At the PET-OMat-S (machine-learned potential) level, MnFe2Pt3 [P4/mmm] shows a heat of formation of -0.3 eV per atom.
According to RPBE, HfZr3O8 [P-4m2] has a computed bandgap of 4.2 eV.
According to DFT-PBEsol, beta-divanadium nitride [P-31m] (-1% uniaxial strain along [11-20]) has a length of lattice vector a of 4.863 Å, a lattice parameter c of 4.524 Å, a theoretical density of 6.271 g cm⁻³, a mean nearest-neighbour (NN) spacing of 1.970 Å, a smallest first-neighbour distance of nitrogen of 1.967 Å and a maximum first-shell N–neighbour separation r_max of 1.979 Å. When unstrained V2N (P-31m) is measured, the density is 5.99 g/cm³. When unstrained V2N (β, P-31m) is measured, a = 4.917, c = 4.568 Å.
According to CHGNet 0.3.0 (machine-learned potential), barium iron tantalate (Ba2FeTaO6) [P4/mmm] (-4.5% uniaxial strain along [110], other dimensions held) (remark: not the ground state) has a strain energy Es of 23.01 meV per atom and an axial stress under uniaxial loading (tensile positive) of -12.51 GPa.
According to DFT-PBEsol, BaNbMnAs2 [I-4m2] has a heat of formation of -0.7 eV per atom.
At the DFT-PBE level, Ta3W2Al5 [P4/mmm] (on the lattice of Ta3W2Ru5) shows a D(E) averaged from about 0.2 eV below to about 0.2 eV above EF of 0.813 states/eV per atom.
At the vdW-DF-cx level, MoSTe [R3m] (-1.2% biaxial strain in the (0001) plane) shows a strain energy Es of 4.361 meV per atom and an avg. in-plane stress (+ = tension) of -2.716 GPa.
According to DFT-PBEsol, SnPbGe2 [R3m] has a (ρλ)_c of 71.13 10⁻¹⁶ Ω m².
According to HSE06@PBE, InGa5As6 [Pmm2] (+4.5% shear strain between [001] and [100]) has a computed minimum direct energy gap of 0.646 eV.
At the SevenNet-0+D3(BJ) (machine-learned potential) level, zincblende gallium(III) antimonide [F-43m] shows a V/N of 29 Å³/atom.
According to DFT (LDA), Fe2CoNi2 [I4mm] has a D(E) averaged from about 0.2 eV below to about 0.2 eV above EF of 1.179 states/eV per atom, a spin polarization near the Fermi level of -60.77 % and a largest local spin magnetic moment μ_spin of 2.606 μ_B.
According to PBE+U, SrMn7O12 [Im-3] has a largest local spin magnetic moment μ_spin of 4.020 μ_B.
According to PET-OMAD-S (machine-learned potential), hexagonal InGaO3 [P6_3/mmc] (-1% biaxial strain in the (0001) plane) has a V/N of 11 Å³/atom. Experimentally, unstrained InGaO3 (P63/mmc) has a volume of 11.42 Å³/atom (diffraction).
According to PET-MAD-S 1.6+D3(BJ) (machine-learned potential), Ru4GeSi3 [R3] (+3.6% biaxial strain in the (11-20) plane) (remark: without LO-TO splitting) has a highest optical phonon frequency at Γ of 409 cm^-1.
At the DFT (LDA) level, a sheet of PbS shows a mean in-plane stiffness (2D Young's modulus) of 59.31 N/m.
At the DFT (LDA) level, NiCoC2O6 [R-3] shows a net magnetic moment μ of 0.5 Bohr magnetons per atom.
According to PET-OMat-S (machine-learned potential), CaMgTa2N4 [I-4m2] has a heat of formation of -1.1 eV per atom.
At the HSE06@PBE level, HfSiC2 [P6_3mc] (+1.5% biaxial strain in the (0001) plane) shows a computed minimum direct energy gap of 1.958 eV.
According to DFT-PBEsol, niobium disilicide (NbSi2) [I4/mmm] (on the lattice of WSi2) has a D(E) averaged from about 0.2 eV below to about 0.2 eV above EF of 0.321 states/eV per atom and a mean carrier speed at the Fermi energy of 6.751 10⁵ m/s.
According to DFT-PBE, a two-dimensional (2D) nanosheet of germanium (Ge) has an E_vac − EF of 4.7 eV.
According to PET-OMat-S (machine-learned potential), barium lead oxide (BaPbO3) [Imma] (+1.6% biaxial strain in the (001) plane) has a strain energy Es of 4.316 meV per atom and an avg. in-plane stress (+ = tension) of 2.572 GPa.
According to AM05, CoFe [Cmmm] has a D(E) averaged from about 0.2 eV below to about 0.2 eV above EF of 0.876 states/eV per atom, a spin polarization near the Fermi level of -63.51 % and a largest local spin magnetic moment μ_spin of 2.584 μ_B. In the lab, CoFe (CuZn type, Pm-3m) shows an ordered moment of 3 μB (for Fe, ordered state).
According to DFT-PBEsol, HfZr2TiN4 [Pmm2] (+3% biaxial strain in the (001) plane, other dimensions held) has a D(E) averaged from about 0.2 eV below to about 0.2 eV above EF of 0.381 states/eV per atom, a strain energy Es of 37.32 meV per atom and an avg. in-plane stress (+ = tension) of 16.98 GPa.
At the DFT-PBEsol level, B2 VFe shows a V/N of 11 Å³/atom. Experimentally, it has a volume of 12.32 Å³/atom (diffraction).